Simulation summary

crystal	space group	system	theory	remark	result	experiment
Sr₂TiSnO₆	P4/mbm	-	SevenNet-l3i5 (machine-learned potential)	-	volume 13.0 Å³/atom	-
Sn₂GeC	P4̄m2	P = 4 GPa	PBE	-	lattice constant a 3.894 Å; lattice constant c 5.658 Å; density 6.233 g/cm³; mean distance to the nearest neighbour 2.343 Å; shortest distance from Ge to its first shell of neighbours 2.559 Å; longest distance from Ge to its first shell of neighbours 2.559 Å	-
Ba₂HgO₃	C2/c	-	revPBE+D3(BJ)	doubtful: it includes the strain energy of another functional's geometry	energy of formation -1.83 eV/atom	-
Ca₂MgPdZn	Imm2	-	PBE	-	density of states within about 0.2 eV of the Fermi level 0.597 states/eV per atom	-
V3Mn3Sn2	Amm2	-1.6% biaxial strain in the (001) plane	SevenNet-l3i5 (machine-learned potential)	-	volume 14.3 Å³/atom	-
Hf₂Mo₂CN₃	R3̄m	-	WC	-	density of states within about 0.2 eV of the Fermi level 0.448 states/eV per atom	-
ordered W₀.₂₅Mo₀.₇₅O₂	Cmmm	-	PBE	-	energy of formation -1.92 eV/atom	-
Heusler TiCo₂Sn	-	-	PBEsol	-	mean Fermi velocity 3.058 10⁵ m/s; largest spin moment on one atom 1.027 μB	ordered moment 1.03 μB (for Co, Moment per Co)
TaNb₅N₆	Pmm2	[100] axis strained uniaxially by -2%	MACE-MPA-0 (machine-learned potential)	-	volume 10.8 Å³/atom	-
ordered Mg₀.₅Zn₀.₅O	P4̄m2	-0.8% equibiaxial strain in (110)	PET-OMat-S (machine-learned potential)	-	volume 12.2 Å³/atom	-
Ti₄ZnPbC₂	P6̄m2	-	PBE	-	density of states within about 0.2 eV of the Fermi level 0.486 states/eV per atom	-
WVS₃Se	P3m1	[112̄0] axis strained uniaxially by +1%	PBE+D3(BJ)	-	lattice constant a 3.180 Å; lattice constant c 12.09 Å; density 6.394 g/cm³; mean distance to the nearest neighbour 2.391 Å; shortest distance from S to its first shell of neighbours 2.322 Å; longest distance from S to its first shell of neighbours 2.418 Å	-
Ga2AlAs2P	I-4m2	-	PBE	-	lowest optical phonon at the zone centre (negative if imaginary) 79.91 cm⁻¹	-
ordered PtGe₀.₅Si₀.₅	Pmc2₁	-	PET-OMat-S (machine-learned potential)	-	energy of formation -0.55 eV/atom	-
MgLa2TiO6	P21/c	-	LDA	-	volume 11.8 Å³/atom	volume 12.10 Å³/atom (diffraction)
CdZn4Se5	I-4m2	-	PBE	-	hole mass (harmonic mean over directions) 0.201 m_e	-